Formula; Symmetry; Case; measured; Method; Remark; Result
AgCuCdSiSe4; I-4; at the lattice parameters of AgCuZnSiSe4; -; SCAN0; -; calculated band-gap energy 2.6 eV
Ba10CaLa; I4/mmm; -; -; DFT-PBEsol; -; volume per atom 54 Å³ per atom
stannic selenide; I-42d; -; -; DFT-PBEsol; "doubtful: it relaxed to a cell whose proportions differ from the given one's by over 8%; without LO-TO splitting"; highest optical phonon frequency at Γ 238 cm-1
Co2PdPtNi8; C2/m; -; -; DFT-PBEsol; doubtful: it relaxed to a cell whose proportions differ from the given one's by over 8%; total magnetic moment per atom 0.8 μB/atom
VTa3; P4/mmm; -; -; WC; -; volume per atom 17 Å³ per atom
ordered Cs0.5Rb0.5Cd0.5Zn0.5F3; F-43m; -; -; MS2; -; volume per atom 16 Å³ per atom
MgPt5; Cmmm; -0.75% [100] uniaxial strain; -; HISS; -; calculated band-gap energy 0.0 eV
NbZnI4; C2/m; at the lattice parameters of NbCdI4; -; HISS; -; calculated band-gap energy 0.0 eV
Ti3NbMoSi3; P4mm; -; -; DFT-r2SCAN; -; calculated band-gap energy 0.0 eV
Hf3Sn; P63/mmc; -; -; DFT-PBEsol; -; density of states N(E) averaged over approximately E_F ± 0.2 eV 0.736 states/eV per atom
CaAuAgIn; F-43m; -; -; PET-OMAD-S (machine-learned potential); -; lowest optical phonon frequency at Γ (imaginary shown as negative) 62.33 cm-1
ordered K0.25Rb0.75MgBi; I4mm; -; -; SCAN; -; formation energy from the elements -0.6 eV atom⁻¹
ScTiFe4; F-43m; -; -; DFT-r2SCAN; doubtful; lowest optical phonon frequency at Γ (imaginary shown as negative) 190.9 cm-1
hcp aluminium; P63/mmc; under uniaxial strain of +1.6% in the [0001] direction, other dimensions fixed; -; GW (G0W0@PBEsol); doubtful: the k-mesh, or the interpolation on it, may be too coarse; density of states N(E) averaged over approximately E_F ± 0.2 eV 0.419 states/eV per atom
AuCuAl2Se4; I-4; -; -; DFT-PBEsol; -; volume per atom 23 Å³ per atom
Sc3RuPt2; P4/mmm; -; -; DFT-PBEsol; -; incompressibility 158 GPa
Mn4FeGa; C2/m; -; -; PBEsol+DMFT; -; "max. long-lived d moment (PM state) 1.462 μB; largest equal-time local magnetic moment of any d shell 2.448 μB; quasiparticle mass enhancement 1/Z 2.741"
BaSbO3; R-3; at the lattice parameters of BaBiO3; unstrained BaSbO3 (breathing-distorted cubic perovskite, Fm-3m): highest zone-centre phonon 672 cm⁻¹ (powder, Raman scattering); DFT-PBEsol; without LO-TO splitting; highest optical phonon frequency at Γ 514 cm-1
zinc monosulfide; P63mc; -0.5% [1-100] uniaxial strain; -; Stillinger-Weber (force field); -; "strain-induced change in total energy 0.100 meV per atom; stress along the uniaxial loading direction (positive for tension) -0.304 GPa"
ordered InPSTe2.5Se0.5; P1; under uniaxial strain of +1% in the [010] direction, other dimensions fixed; -; mTASK; -; calculated band-gap energy 1.7 eV
LaLuSi2O7; C2; -; -; MACE-MPA-0 (machine-learned potential); -; volume per atom 14 Å³ per atom
HgBiOTe; Cmme; under 1.5 GPa; -; DFT-PBEsol; -; lowest optical phonon frequency at Γ (imaginary shown as negative) -32.18 cm-1
MgZn2Te3; Cmc21; -; -; DFT-r2SCAN; -; volume per atom 30 Å³ per atom
BeZnTeSe; Pmc21; -; -; MN12-L; -; hole eff. mass (directional harmonic avg.) 0.424 mₑ
ordered WSi0.5Ge0.5; Pmmm; at the lattice parameters of Ti2SiGe; -; DFT-r2SCAN; -; "nearest-neighbor distance averaged over all atoms 2.622 Å; average nearest-neighbor distance at the 12-coordinate W site 2.802 Å"
KAgNaIrH6; F-43m; -; -; DFT-r2SCAN; doubtful: the cell and its end members may not have kept one structure; mixing energy relative to K2NaIrH6 and Ag2NaIrH6 in the Fm-3m structure 12.72 meV per atom
Al5P4Sb; R3m; -; -; PET-OMAD-S (machine-learned potential); -; "lowest optical phonon frequency at Γ (imaginary shown as negative) 45.71 cm-1; average lattice thermal conductivity at room temperature 24.75 W/mK; κ_ph(300 K) perpendicular to the c axis 31.71 W/mK; Tr(κ_L)/3 at room temperature with zero isotopic mass variance 24.89 W/mK"
SrCu2O4; Pmna; -; -; PET-OMAD-S (machine-learned potential); -; "Hill-averaged shear modulus G_H 31.99 GPa; Hill-averaged Young's modulus 83.99 GPa; Poisson's ratio from the Hill-averaged bulk and shear moduli 0.313; longitudinal sound velocity v_l (polycrystalline) 4.911 km s⁻¹; transverse elastic wave velocity in the polycrystal 2.564 km s⁻¹; Debye temperature from elastic wave velocities 357.9 K"
β′-MoO3; P21/c; +2% biaxial strain in the (001) plane, other dimensions held; MoO3 (orthorhombic alpha-MoO3, Pnma): smallest direct gap 3.2 eV (nanostructure, diffuse reflectance spectroscopy); DD-r²SCANH; -; calculated E_g (direct) 2.773 eV
Rb2Li2ThO4; C2/m; -; -; SevenNet-l3i5 (machine-learned potential); -; formation energy from the elements -2.3 eV atom⁻¹
W6RhNi; Pm-3; -; -; DFT-HSE06; -; volume per atom 15 Å³ per atom
ordered Zn1.5Cd0.5BiPN4; P1; -; -; r²SCAN+SOC; -; volume per atom 13 Å³ per atom